Calculations on SrPtCu4 (P-6m2) with HSE06 yield a lowest zone-centre optic mode frequency (negative when imaginary) of 73.55 cm-1. With GFN1-xTB (tight binding), we obtain for rhombohedral SiGe (R-3m) ((11-20) biaxial strain, ε_∥ = +3%, ε_⊥ = 0) (remark: without LO-TO splitting) a highest Γ-point phonon frequency of 387 cm-1. Experimentally, Si0.5Ge0.5 (diamond-type random alloy, Fd-3m) has a highest zone-centre phonon of 490 cm⁻¹ (film, 300 K, Raman scattering). Calculations on cubic intermetallic ScZrRuCo (F-43m) with MS-B86bl (remark: doubtful: a missing or small moment may come from starting with too little spin, or none) yield a density of states within about 0.2 eV of the Fermi energy of 0.460 states/eV per atom and a Fermi velocity averaged over the Fermi surface of 3.280 10⁵ m/s. With PBEsol, we obtain for hexagonal Pt3Sb (platinum antimonide) (P6_3/mmc) a density of states within about 0.2 eV of the Fermi energy of 0.723 states/eV per atom.